W2MoSiGe5 (space group C2), (0 0 1)-oriented surface, 6.7 Å thick film | PBEsol | work function Φ: 4.5 eV
BaSnGe2 (space group Cmcm), (0 0 1)-oriented surface, 10.4 Å thick film | PBE | work function Φ: 3.6 eV
As3P (space group R-3m), (10-11) surface, 16.2 Å film | PBEsol | work function Φ: 4.4 eV
Zr2VWS8, free-standing 2D crystal | PBEsol (remark: not the ground state) | work function Φ: 5.5 eV
TaWMo2Si8 (space group Cmm2), (0 1 0)-oriented surface, 3.9 Å thick film | revPBE | work function Φ: 4.3 eV
LiIrGa2, film, in (110) orientation,, around 8 angstroms thick, outermost lithium swapped out for cadmium | r²SCAN+rVV10 | work function Φ: 4.2 eV
rutile tungsten dioxide (space group P42/mnm), (0 0 1)-oriented surface, 4.1 Å thick film | PBE | work function Φ: 3.3 eV [measured: WO2 (P21/c): work function = 4.95 eV]
WMoSi4 (space group C2/m), (100) surface, 15.8 Å film | WC | work function Φ: 4.5 eV
Ni2GeSi (space group Pmm2), (1 1 0)-oriented surface, 9.0 Å thick film | PBE | work function Φ: 4.5 eV
Mo2AsP (space group Pmn21), (1 0 0)-oriented surface, 5.0 Å thick film | r2SCAN | work function Φ: 4.6 eV
Ru2PSb (space group Pmn21), (100) surface, 9.4 Å film | PBEsol | work function Φ: 4.8 eV
Ti2SiGe (space group C2/m), (1 0 0)-oriented surface, 6.5 Å thick film | PBEsol | work function Φ: 3.7 eV
body-centered cubic molybdenum, (1 1 0)-oriented surface, 6.7 Å thick film | r²SCAN+D3(BJ)-ATM+SOC | work function Φ: 4.7 eV [measured: work function = 4.95 eV ((110) face)]
Ta3Ti (space group Fm-3m), (1 1 0)-oriented surface, 7.0 Å thick film | r2SCAN | work function Φ: 4.8 eV
cadmium(II) oxide, film, in (001) orientation,, around 12 angstroms thick, outermost cadmium swapped out for copper | PBEsol | work function Φ: 6.0 eV
GeSiCSn (space group R3m), (11-20)-oriented surface, 5.7 Å thick film | r2SCAN | work function Φ: 5.0 eV